According to r2SCAN, anti-ThCr2Si2-type La<sub>2</sub>BiO<sub>2</sub> has an energy of formation of -2.93 eV/atom.
According to r2SCAN, chalcopyrite AgGaTe<sub>2</sub> has a density of 5.85 g/cm³, an energy above competing phases of -40 meV/atom and a cohesive energy of 2.90 eV/atom. When AgGaTe2 (I-42d) is measured, the density is 6.05 g/cm³ (chalcopyrite, X-ray) and the cohesive energy is 2.81 eV per atom (heat of atomization).
According to r²SCAN+rVV10, cinnabar HgTe (P3121) has a density of 8.84 g/cm³ and a cohesive energy of 1.78 eV/atom. Experimentally, HgTe (F-43m) has a cohesive energy of 295 kJ/mol (heats of formation). Experimentally, HgTe (coloradoite, F-43m) has a density of 8.07 g/cm³ (natural mineral).
At the r²SCAN+rVV10 level, Te4S (C2) shows a bulk modulus of 21 GPa.
At the r²SCAN+rVV10 level, PbIn<sub>2</sub>Te<sub>3</sub> (#71) shows a net moment of 0.00 μB/atom.
At the r²SCAN+rVV10 level, ordered Hg<sub>0.5</sub>Cd<sub>0.5</sub>As<sub>0.5</sub>P<sub>1.5</sub> (#5) shows a calculated band gap of 0.59 eV.
At the r2SCAN level, LiCa<sub>4</sub>GaAs<sub>4</sub> (#4) shows a shear modulus of 31 GPa and a Young's modulus of 75 GPa.
At the Boltzmann equation in the hybrid HSE06 level, SrCu<sub>3</sub>Ge<sub>4</sub>O<sub>12</sub> (#204) (temperature: 300) shows a mean width of the phonons, as a share of their frequency, at 300 K by the Boltzmann equation in HSE06 of 1.19 %.
According to r2SCAN, AgBS2 (I-42d) has a sensing figure of a clamped film of 5.1 GV/m.
At the r2SCAN level, HfTa4WAs6 (P3m1) shows a net moment of 0.00 μB/atom.
According to strained cells' levels (r²SCAN, without spin-orbit coupling), TlInS2-III (P63/mmc) (temperature: 600, bands: hse06, carriers: electrons, doping: 19) has an electrons' deformation potential of 1.4 eV.
At the r2SCAN level, NaAg3Sc4S8 (R-3m) shows a density of 4.17 g/cm³, an energy above competing phases of 26 meV/atom and a cohesive energy of 4.64 eV/atom.
According to r2SCAN, Cs6K4Pd3Pt2C10 (Cm) has a shear modulus of 14 GPa and a Young's modulus of 36 GPa.
According to anisotropic Eliashberg theory in r²SCAN, Ba<sub>2</sub>Ni<sub>2</sub>Cu (#166) (spin-orbit: if heavy) has a superconducting temperature by anisotropic Eliashberg theory in r2SCAN, with any correction for spin-orbit coupling of 0.0 K.
At the r2SCAN level, Sc<sub>2</sub>CuSi<sub>3</sub> (#187) shows a volume of 16.4 Å³/atom.
According to r²SCAN+U with the gap of HSE06, with independent particles, NiPtO<sub>2</sub> (#53) has a film's extinction coefficient k at 365 nm of 0.90 and a film's refractive index n at 365 nm of 3.10.
According to Boltzmann equation in the hybrid HSE06, AlGe (Pbca) (temperature: 300) (remark: k-mesh untested) has a mean lattice thermal conductivity at 300 K by the Boltzmann equation in HSE06 of 6.45 W/(m K), a lattice thermal conductivity in its worst direction at 300 K by the Boltzmann equation in HSE06 of 5.15 W/(m K) and a ratio of the best direction's lattice thermal conductivity to the worst's at 300 K by the Boltzmann equation in HSE06 of 1.42.
According to HSE06, HfSnO4 (Pmmm) has a lattice thermal conductivity in its best direction at 300 K by the Boltzmann equation in HSE06 of 39.11 W/(m K).
At the rev-vdW-DF2 level, Si(CN<sub>2</sub>)<sub>2</sub> (#118) shows a density of 1.55 g/cm³.
At the HSE06 level, Cs<sub>2</sub>AgAlBr<sub>6</sub> (#225) shows a calculated band gap of 2.47 eV.
At the r2SCAN level, the (211) surface of ZnGa2SnAs4 (I-42m) shows a surface energy of 0.76 J/m2.
According to r2SCAN, ZrGeTe (#129) has a volume of 23.9 Å³/atom. In the lab, ZrGeTe (P4/nmm) shows a volume of 21.42 Å³/atom (diffraction).
According to r2SCAN, Pd<sub>7</sub>Ga<sub>2</sub>O<sub>10</sub> (#44) (no spin) has a calculated band gap of 0.00 eV.
At the r²SCAN+rVV10 level, MnAlSi (#107) shows a shear modulus of 156 GPa and a Young's modulus of 368 GPa.
According to r2SCAN, Mn<sub>2</sub>FeCo<sub>2</sub> (#139) has a density of 7.82 g/cm³, an energy above competing phases of 19 meV/atom, a cohesive energy of 4.32 eV/atom and a states at Fermi level of 0.18 per eV per atom.
At the r²SCAN+U level, CdNpO<sub>4</sub> (#65) shows a shear modulus of 42 GPa and a Young's modulus of 115 GPa.
At the r²SCAN+rVV10 level, B<sub>3</sub>ON<sub>2</sub>F (#19) shows a density of 2.21 g/cm³, an energy above competing phases of 19 meV/atom and a cohesive energy of 6.58 eV/atom.
According to r2SCAN, gamma-TeO<sub>2</sub> has a density of 5.58 g/cm³, an energy above competing phases of -64 meV/atom and a cohesive energy of 3.71 eV/atom. When TeO2 (P41212) is measured, the cohesive energy is 3.57 eV per atom (heats of formation). When TeO2 (paratellurite, P41212) is measured, the density is 5.99 g/cm³ (298 K).
According to r²SCAN+rVV10, ordered Sn<sub>0.8</sub>Si<sub>0.2</sub>Te (#160) has a net moment of 0.00 μB/atom.
According to Meep, on r²SCAN+rVV10 with the gap of HSE06, ordered Hg<sub>0.5</sub>Cd<sub>0.5</sub>As<sub>2</sub> (#7) has a wire-grid extinction ratio at 365 nm of 28.1 dB and a wire-grid transmittance at 365 nm of 66 %.
According to r2SCAN, YZnSi (#194) has a density of 5.17 g/cm³, an energy above competing phases of 8 meV/atom, a cohesive energy of 4.14 eV/atom and a states at Fermi level of 0.44 per eV per atom.
At the r²SCAN+rVV10 level, Sn<sub>17</sub>Te<sub>7</sub>S<sub>24</sub>Cl<sub>20</sub> (#1) shows a density of 3.75 g/cm³, an energy above competing phases of 28 meV/atom and a cohesive energy of 3.28 eV/atom.